Simulation summary

| crystal | symmetry | case | functional | remark | result | experiment |
|---|---|---|---|---|---|---|
| CoPd2 | Immm | spins parallel | GGA-PBEsol | - | volume 13 Å^3/atom | - |
| C1b NiMnSb | - | +1.5% (001) biaxial strain | GGA-PBEsol | - | density 7.811 g/cm³; mean nearest-neighbour distance 2.533 angstrom; shortest Ni–X distance (X in the first shell) 2.533 angstrom; distance from nickel to the furthest atom in its first coordination sphere 2.533 angstrom; out-of-plane strain ε⊥ for the (001) orientation -1.411 % | unstrained NiMnSb (C1_b half-Heusler, F-43m): density = 7530 kg/m³ |
| Ni₂CuSe₆ | C2/m | under uniaxial strain of +1% in the [010] direction | r²SCAN | doubtful: it relaxed to a cell whose proportions differ from the given one's by over 8% | DOS within ~0.2 eV of EF 0.434 states/eV per atom; elastic strain energy 0.693 meV per atom; uniaxial stress (tension positive) 1.145 GPa | - |
| CaLiSeF | P4/nmm | - | HSE | - | volume 17 Å^3/atom | - |
| tetragonal calcium titanium oxide | - | under uniaxial strain of -1.5% in the [110] direction | GGA-PBEsol | - | volume 11 Å^3/atom | unstrained CaTiO3 (I4/mcm): volume = 11.76 Å³/atom (298 K, diffraction) |
| Mn₈Sn | I4/mmm | under uniaxial strain of +1% in the [001] direction | optB86b-vdW | - | DOS within ~0.2 eV of EF 1.211 states/eV per atom | - |
| B1 table salt | - | +1.5% (110) biaxial strain | GGA-PBEsol | - | average electron effective mass 0.39 m_0 | - |
| BaCa2Sc4O9 | R-3m | - | GGA-PBEsol | - | volume 14 Å^3/atom | - |
| Hf₅Au₃ | P4/mmm | - | PET-MAD-S 1.6 (machine-learned potential) | - | volume 20 Å^3/atom | - |
| BaSrCl₄ | P4/mmm | - | PBEsol+D3 | doubtful | average electron effective mass 0.71 m_0 | - |
| SnHg₃Se₄ | I4/mmm | - | r²SCAN | - | DOS within ~0.2 eV of EF 0.247 states/eV per atom | - |
| lanthanum bismuthide | P4/mmm | at a pressure of 1.5 GPa | LDA | - | DOS within ~0.2 eV of EF 0.496 states/eV per atom | - |
| BiMnO3 | R3m | - | PBEsol+DMFT | - | maximum long-time d-shell magnetic moment in the paramagnetic phase 3.873 μB; largest instantaneous d-electron local moment 4.002 μB | - |
| Cd₂Pb₄Se₃S₃ | P1 | constrained to the Cd₂Hg₄Se₃S₃ lattice | GGA-PBEsol | - | calculated lowest direct band-gap energy E_dir 1.147 eV | - |
| C₇H₃ClN₂O₂ | P1̄ | at a pressure of 1.5 GPa | LDA | doubtful | hole conductivity effective mass (directional harmonic mean) 3.488 m_0 | - |
| NbMn₄Mo₅ | P4/mmm | - | r²SCAN | doubtful | density 8.916 g/cm³; mean nearest-neighbour distance 2.669 angstrom; lattice constant a 3.129 angstrom; unit cell dimension c 15.07 angstrom; average nearest-neighbor distance at the 8-coordinate Nb site 2.731 angstrom | - |